First-principles data

Task: estimate the r²SCAN result for TeO2 in No. 43 (+4.5% shear strain between [100] and [010]) (remark: without LO-TO splitting).
Answer: top optical phonon 765 cm⁻¹
When unstrained TeO2 (P43212) is measured, the highest zone-centre phonon is 786 cm⁻¹ (single crystal, 85 K, Raman scattering).

Q: What does HSE give for CsAu2RhCl6 in No. 148 (at 6 GPa) (remark: without LO-TO splitting)?
A: The top optical phonon is 378 cm⁻¹.

Task: estimate the SevenNet-0 (machine-learned potential) result for AlCoMoNi in No. 47 (remark: without LO-TO splitting).
Answer: top optical phonon 305 cm⁻¹

Q: What does GGA-PBEsol give for CaBiO2Cl in No. 63 (remark: without LO-TO splitting)?
A: The top optical phonon is 567 cm⁻¹.

Q: What does HSE give for BaNb2O6 in C2/m (-2.4% uniaxial strain along [001], other dimensions held) (remark: without LO-TO splitting)?
A: The top optical phonon is 883 cm⁻¹.

Q: What does PET-OMAD-S (machine-learned potential) give for MgScCuSn in No. 216 (on the lattice of MgScPdSn) (remark: without LO-TO splitting)?
A: The top optical phonon is 227 cm⁻¹.

Q: What does r²SCAN+D3(BJ) give for ordered Ge0.4Sn0.6S1.4Se0.6 in No. 156 (on the lattice of Ti2Sn3S7Se3) (remark: without LO-TO splitting)?
A: The top optical phonon is 372 cm⁻¹.

Task: estimate the r²SCAN result for RbK2H2F in I4/mmm (-0.75% biaxial strain in the (001) plane) (remark: without LO-TO splitting).
Answer: top optical phonon 754 cm⁻¹

Q: What does GFN1-xTB (tight binding) give for BN in No. 42 (+4.5% shear strain between [001] and [100]) (remark: without LO-TO splitting)?
A: The top optical phonon is 1281 cm⁻¹.
As measured, unstrained BN (hexagonal, AA' stacking, P63/mmc) has a highest zone-centre phonon of 1366 cm⁻¹ (Raman spectroscopy).

Q: What does HISS give for AgSeO3 in No. 11 (+4.5% biaxial strain in the (001) plane) (remark: without LO-TO splitting)?
A: The top optical phonon is 939 cm⁻¹.

Q: What does PET-MAD-S 1.6 (machine-learned potential) give for ZnSiAs2 in No. 160 (+1% biaxial strain in the (11-20) plane) (remark: without LO-TO splitting)?
A: The top optical phonon is 443 cm⁻¹.

Q: What does r²SCAN give for AlB3P2Sb2 in No. 35 (at 3 GPa) (remark: without LO-TO splitting)?
A: The top optical phonon is 645 cm⁻¹.

Q: What does HSE12s give for MgY2SnN4 in No. 121 (remark: without LO-TO splitting)?
A: The top optical phonon is 643 cm⁻¹.

Task: estimate the optPBE-vdW result for Nb3As in No. 223 (remark: without LO-TO splitting).
Answer: top optical phonon 258 cm⁻¹

Q: What does r²SCAN give for K2RbScI6 in No. 146 (on the lattice of K2RbYI6) (remark: without LO-TO splitting)?
A: The top optical phonon is 191 cm⁻¹.

Q: What does HSE give for SrLaAu2P2 in No. 164 (remark: without LO-TO splitting)?
A: The top optical phonon is 255 cm⁻¹.

Q: What does r²SCAN give for ordered Ba0.5Ca0.5AuSb in No. 164 (remark: without LO-TO splitting)?
A: The top optical phonon is 183 cm⁻¹.

Q: What does PET-OMat-S (machine-learned potential) give for NbV2Si in No. 40 (remark: without LO-TO splitting)?
A: The top optical phonon is 321 cm⁻¹.

Task: estimate the Stillinger-Weber (force field) result for ordered Cd0.25Zn0.75Se0.5Te0.5 in No. 160 (+2.25% uniaxial strain along [11-20], other dimensions held) (remark: without LO-TO splitting).
Answer: top optical phonon 303 cm⁻¹

Task: estimate the HSE result for RbCsAg3AuSb2 in Cm (remark: without LO-TO splitting).
Answer: top optical phonon 239 cm⁻¹

Q: What does r²SCAN give for Al2STe2 in No. 44 (remark: without LO-TO splitting)?
A: The top optical phonon is 473 cm⁻¹.

Task: estimate the MACE-MPA-0 (machine-learned potential) result for Ag2PbGeCl6 in No. 146 (remark: without LO-TO splitting).
Answer: top optical phonon 247 cm⁻¹

Q: What does PET-OMat-S (machine-learned potential) give for Ge5C3 in Cm (+2% biaxial strain in the (001) plane, other dimensions held) (remark: without LO-TO splitting)?
A: The top optical phonon is 871 cm⁻¹.

Task: estimate the r²SCAN result for rutile SnO2 in No. 136 (remark: without LO-TO splitting).
Answer: top optical phonon 765 cm⁻¹
In experiments on SnO2 (P42/mnm), the highest zone-centre phonon is 781 cm⁻¹ (Raman).

Task: estimate the GGA-PBEsol result for Rb2SeCl4IBr in No. 107 (+1.2% biaxial strain in the (110) plane) (remark: without LO-TO splitting).
Answer: top optical phonon 264 cm⁻¹

Task: estimate the r²SCAN result for Hg4ZnSe2Te3 in R3m (remark: without LO-TO splitting).
Answer: top optical phonon 180 cm⁻¹

Q: What does r²SCAN give for MgLa3Y2 in No. 123 (remark: doubtful: it relaxed to a cell whose proportions differ from the given one's by over 8%; without LO-TO splitting)?
A: The top optical phonon is 203 cm⁻¹.

Q: What does HSE give for MgIn2SnAs4 in No. 121 (+0.5% biaxial strain in the (001) plane) (remark: without LO-TO splitting)?
A: The top optical phonon is 285 cm⁻¹.

Task: estimate the GGA-PBEsol result for TlScF6 in R-3 (+3.6% uniaxial strain along [0001], other dimensions held) (remark: without LO-TO splitting).
Answer: top optical phonon 579 cm⁻¹

Task: estimate the MACE-MPA-0 (machine-learned potential) result for Ba2CdO3 in No. 71 (remark: without LO-TO splitting).
Answer: top optical phonon 352 cm⁻¹

Q: What does r²SCAN+rVV10 give for SnSb2S2Te2 in R3m (+0.8% uniaxial strain along [1-100]) (remark: without LO-TO splitting)?
A: The top optical phonon is 233 cm⁻¹.

Q: What does r²SCAN+D3(BJ) give for ordered Sr0.5Ca0.5I2 in No. 10 (-1% biaxial strain in the (100) plane) (remark: without LO-TO splitting)?
A: The top optical phonon is 195 cm⁻¹.